DFT results

When Hg5S2Se2Te (space group I-4m2) is calculated with r2SCAN, the cell length a is 4.386 angstrom, the lattice parameter c is 30.48 angstrom, the mass per unit volume is 7.661 g/cm³, the ⟨dNN⟩ is 2.651 angstrom and the minimum atomic pair distance r_min is 2.592 angstrom. We ran r2SCAN+rVV10 on a Sn_Co center in rhombohedral Co3CrMg2S8 (space group No. 166) (1 in 6) (remark: not the ground state) and found that its net spin magnetisation per cell is 7 μB and its largest local spin magnetic moment μ_spin is 2.808 μB. We ran SOGGA on Ir2CuO6 (space group P42/mnm) (remark: doubtful: it includes the strain energy of another functional's geometry) and found that its formation enthalpy is -0.75 eV per atom. We ran HSE06 on the (101) surface of Sr5AgZn4 (space group P4/mmm) (14.9 Å film) and found that its electron work function is 2.98 eV. We ran r2SCAN on the (100) surface of SrCu2AsSb (space group P4/nmm) (6.6 Å film) and found that its ⟨dNN⟩ is 2.655 angstrom, its film thickness (nucleus to nucleus) is 4.840 angstrom and its minimum atomic pair distance r_min is 2.441 angstrom. When the (110) surface of BaCaCdPAs (space group Cmc21) (12.7 Å film) is calculated with r2SCAN, the computed direct gap Eg,dir is 1.152 eV. When rhombohedral Co3FeMg2 (space group No. 166) is calculated with PBEsol, the cell length a is 4.807 angstrom and the lattice parameter c is 11.56 angstrom. When the (110) facet of orthorhombic InAuLa (space group No. 62) (8.1 Å film) is calculated with AM05, the electronic DOS in a window of about ±0.2 eV centered on the Fermi energy is 0.653 states/eV per atom. When a Ni_Rh center in a sheet of AlRhCl6 (1 in 4) is calculated with GAM, the electron work function is 6.92 eV. We ran r2SCAN on a neutral Ga_Sn center in tetragonal SnGaCuSe4 (space group No. 82) (35-atom cell) and found that its avg. 1NN radial relaxation around the defect (+ outward, − inward) is -0.133 angstrom and its largest displacement magnitude among host-lattice atoms is 0.134 angstrom. When a neutral Hf vacancy (site 1 of 7) in Hf7TaC6N2 (space group Cm) (48-atom cell) is calculated with WC, the electronic DOS in a window of about ±0.4 eV centered on the Fermi energy is 0.191 states/eV per atom. When a neutral Mn_Al center (site 1 of 3) in hexagonal Al5Mn (space group No. 182) (36-atom cell) is calculated with r2SCAN, the electronic DOS in a window of about ±0.4 eV centered on the Fermi energy is 0.383 states/eV per atom, the spin polarization near the Fermi level is 12.45 %, the net spin magnetisation per cell is 12.64 μB and the largest local spin magnetic moment μ_spin is 3.101 μB. When the (110) facet of tetragonal Ag5La4Ca (space group No. 123) (5.2 Å film) is calculated with HSE06 (remark: doubtful), the electronic DOS in a window of about ±0.2 eV centered on the Fermi energy is 0.962 states/eV per atom. We ran r2SCAN on a neutral V_C center (site 3 of 3) in trigonal Nb2Ta3TiC3 (space group No. 156) (36-atom cell) and found that its avg. 1NN radial relaxation around the defect (+ outward, − inward) is 0.026 angstrom and its largest displacement magnitude among host-lattice atoms is 0.043 angstrom. When hexagonal GeO2 is calculated with r2SCAN+D3(BJ), the average volume per atom is 13.3 Å³/atom. Experiment gives it a volume of 13.54 Å³/atom (298 K, diffraction). We ran HSE06+D3(BJ) on a neutral Se_i center in rhombohedral TiHf3Se8 (space group No. 166) (24-atom cell) (remark: doubtful: the cell, or its vacuum, may be too small for this result) and found that its computed largest spacing between adjacent energy levels near the Fermi level is 0.630 eV and its computed HOMO-LUMO gap is 0.630 eV. When a neutral In vacancy (site 2 of 4) in CaLa2In9 (space group P4/mmm) (24-atom cell) is calculated with r2SCAN, the avg. 1NN radial relaxation around the defect (+ outward, − inward) is -0.030 angstrom and the largest displacement magnitude among host-lattice atoms is 0.097 angstrom. We ran MS1 on an Ag_Mn center in tetragonal Bi2MnS4 (space group No. 141) (1 in 4) and found that its net spin magnetisation per cell is 4 μB and its largest local spin magnetic moment μ_spin is 4.269 μB. We ran HSEsol on stannite HgCu2GeS4 and found that its computed largest spacing between adjacent energy levels near the Fermi level is 1.028 eV and its computed HOMO-LUMO gap is 1.028 eV. Measurements on HgCu2GeS4 (high-temperature orthorhombic, Pmn21) find a band gap of 1.6 eV. We ran PBEsol on tetragonal Ru4Ca4B3C (space group No. 107) and found that its electronic DOS in a window of about ±0.4 eV centered on the Fermi energy is 0.583 states/eV per atom, its Hill-averaged shear modulus GH is 29.85 GPa, its Young's modulus (Voigt–Reuss–Hill average) is 73.10 GPa, its highest Γ-point phonon frequency of the simulation cell is 706.5 cm⁻¹ and its enthalpy of mixing ΔH_mix from the P4/nmm end members CaRuB and CaRuC is -4.293 meV atom⁻¹. We ran PBEsol on a neutral B_Co center in cubic Co6Sc2B (space group No. 225) (36-atom cell) and found that its largest displacement magnitude among host-lattice atoms is 0.219 angstrom. When the (001) surface of Rb2TlBr3 (space group Immm) (21.5 Å film) is calculated with r2SCAN, the IP is 5.02 eV. When a neutral W_Ru center in orthorhombic Co5RuWNb (space group No. 25) (32-atom cell, from the pure elements) is calculated with PBEsol, the defect formation enthalpy ΔHf is 0.73 eV. When the (11-20) surface of PbRu2O6 (space group P-31m) (10.5 Å film) is calculated with r2SCAN, the surface energy is 0.69 J/m².